First-principles data

crystal; symmetry; case; functional; remark; result; experimental value
LaSm2Nb3O12; I41/amd; temperature: 1200; PET-OMat corrected by r2SCAN, by classical dynamics at 300 K; -; linear thermal expansivity at 300 K by molecular dynamics using an interatomic potential corrected by density functional theory 4.3 10⁻⁶/K; -
DyRhIn; P-62m; -; PBE; 4f moments left out; magnetic moment 0.00 μB per atom; -
Pd2PbSb; P-6m2; -; LDA; -; calculated energy gap 0.00 eV; -
vacancy-ordered double perovskite Cs2HfBr6; Fm-3m; -; HSE06; -; "calculated direct gap E_g^dir 4.40 eV; calculated E_gap with SO coupling 4.24 eV"; -
Pa2GeAsTe2; P42/mmc; -; r2SCAN; -; heat of formation -0.96 eV per atom; -
Hg2TeBr3; C2/m; -; r2SCAN+rVV10; -; "D_calc 6.62 g/cm³; cohesive energy of the solid 1.78 eV per atom"; -
Ce3Ga; Pm-3m; -; PBE; -; magnetic moment 0.67 μB per atom; -
ScMgNi2; Fm-3m; -; r2SCAN; -; "shear modulus 39 GPa; Young's modulus of elasticity 103 GPa"; -
Fe3Ge; Pm-3m; -; r2SCAN; -; FM stabilisation energy against the most favourable competing order 157 meV per magnetic atom; -
Ac3FeSb6; C222; -; r2SCAN; -; magnetic moment 0.00 μB per atom; -
Ga3Te3I2Br; P31m; -; r2SCAN+rVV10; -; average volume per atom 34.0 Å³/atom; -
2H-ZnS; -; -; G0W0 with the Wannier-Mott model (from r2SCAN); -; lowest zero-momentum exciton energy E_X (G0W0/BSE) 3.69 eV; -
ReO2; Pbcn; -; PBE; -; bulk modulus K 278 GPa; -
Pb(SCN)Cl; Pnma; -; HSE06; -; calculated direct gap E_g^dir 3.98 eV; -
HoOCl; R-3m; -; r2SCAN+rVV10; -; "D_calc 6.38 g/cm³; ΔE vs. competing phases -116 meV atom⁻¹"; -
NiAs-type TiS; -; -; r2SCAN; -; average volume per atom 14.8 Å³/atom; volume 15.18 Å³/atom (diffraction)
ordered CoI0.75Br0.75Cl0.5; P2; -; r2SCAN+U+rVV10; -; magnetic moment 0.00 μB per atom; -
HfOsSi; P-62m; -; r2SCAN; -; "D_calc 14.08 g/cm³; ΔE vs. competing phases 18 meV atom⁻¹; cohesive energy of the solid 7.27 eV per atom; total density of states (TDOS) at E_F 0.40 per eV per atom"; -
CuZnMnO4; Imma; -; r2SCAN+U; -; magnetic moment 0.29 μB per atom; -
GaGeO3(OH); Pmc21; spin polarisation off; r2SCAN; -; heat of formation -1.74 eV per atom; -
KUTaO6; P4/nmm; -; the learned potential PET-OMATPES, at its own relaxed structure and not DFT's; -; "mean atomic volume of the MLFF-optimized structure 15.00 Å³/atom; formation energy from a machine learning potential at its own optimized geometries -3.067 eV per atom; machine-learned force field energy above the hull of competing phases at MLFF-optimised geometries 32 meV atom⁻¹"; -
LiAlSi2O6; Aea2; -; r2SCAN; -; average volume per atom 12.5 Å³/atom; LiAlSi2O6 (C2/c): volume 9.71 Å³/atom (293 K, diffraction)
LiCoH3; Pm-3m; -; r2SCAN; -; heat of formation -0.24 eV per atom; -
Mn3AlC; Pm-3m; double counting: fixed, kelvin: 600; PBEsol+DMFT at 600 K with a fixed double counting, paramagnetic; -; "PM-state E_gap (DMFT) 0.0 eV; largest dynamically screened local magnetic moment along a single axis in the paramagnetic phase (DMFT) 2.1 μB; highest DMFT-calculated instantaneous local moment along the quantization axis 2.76 μB"; -
Ti2Bi; I4/mmm; spin polarisation off; r2SCAN; -; average volume per atom 20.4 Å³/atom; -
BaTi2SnO6; P4mm; -; r2SCAN; -; "shear modulus 35 GPa; Young's modulus of elasticity 89 GPa"; -
half-Heusler TiPdSn; F-43m; -; HSE06; -; heat of formation -0.68 eV per atom; -
Ti3Sb; P63/mmc; -; r2SCAN; -; heat of formation -0.39 eV per atom; -
PaTiAs; P4/nmm; -; r2SCAN; -; average volume per atom 20.3 Å³/atom; -
Zr2MoB2; P4/mbm; -; r2SCAN; -; bulk modulus K 198 GPa; -
CrV3N4; P-6m2; -; PBE; -; heat of formation -1.01 eV per atom; -
BaCuScSe3; Cmcm; -; r2SCAN; -; ε_elec from r2SCAN 7.70; -